{"formula": "Y₃CuS₆", "sg": "P-1, no. 2", "xc": "r2SCAN", "bulk modulus B_0 [GPa]": 67}
{"formula": "WNi₇", "sg": "P-6m2, no. 187", "xc": "PET-OMat-S (machine-learned potential)", "bulk modulus B_0 [GPa]": 220}
{"formula": "CoPTe", "sg": "P2₁3, no. 198", "xc": "PET-OMAD-S (machine-learned potential)", "bulk modulus B_0 [GPa]": 134}
{"formula": "Pb₂CdO₂I₂", "sg": "C2/m, no. 12", "xc": "vdW-DF-cx", "bulk modulus B_0 [GPa]": 40}
{"formula": "Sc₂PtCu₂", "sg": "I4/mmm, no. 139", "xc": "MACE-MPA-0 (machine-learned potential)", "bulk modulus B_0 [GPa]": 113}
{"formula": "AgPd2Zn", "sg": "Fm-3m", "case": "started as I4/mmm", "xc": "r2SCAN", "bulk modulus B_0 [GPa]": 148}
{"formula": "ordered Y₂Ga₀.₅Al₀.₅N₃", "sg": "C2/m, no. 12", "xc": "PET-OMat-S (machine-learned potential)", "bulk modulus B_0 [GPa]": 158}
{"formula": "Rb₂ZnCl₂Br₂", "sg": "I4/mmm, no. 139", "xc": "LDA", "bulk modulus B_0 [GPa]": 28}
{"formula": "MgCuGaTe₃", "sg": "Cm, no. 8", "case": "fixed MgCuInTe₃ cell", "xc": "PET-OMat-S+D3(BJ) (machine-learned potential)", "bulk modulus B_0 [GPa]": 35}
{"formula": "MgZrPd2", "sg": "P63/mmc", "xc": "optPBE-vdW", "bulk modulus B_0 [GPa]": 118}
{"formula": "Cd₂CoHgTe₄", "sg": "Pmm2, no. 25", "xc": "MACE-MPA-0 (machine-learned potential)", "bulk modulus B_0 [GPa]": 38}
{"formula": "Li2MgZnN2", "sg": "R3m", "xc": "PBEsol", "bulk modulus B_0 [GPa]": 112}
{"formula": "Mg2Zn3SSe4", "sg": "R3m", "xc": "PET-MAD-S 1.6 (machine-learned potential)", "bulk modulus B_0 [GPa]": 56}
{"formula": "delta-niobium nitride", "xc": "HSE06", "bulk modulus B_0 [GPa]": 346, "lab value": "bulk modulus = 292 GPa (single crystal, from measured single-crystal elastic constants)"}
{"formula": "Co₂ZrSi₂", "sg": "I4/mmm, no. 139", "xc": "PET-OMat-S (machine-learned potential)", "bulk modulus B_0 [GPa]": 174}
{"formula": "HfVSeTe₃", "sg": "Pm, no. 6", "case": "fixed HfNbSeTe₃ cell", "xc": "r2SCAN+rVV10", "bulk modulus B_0 [GPa]": 27}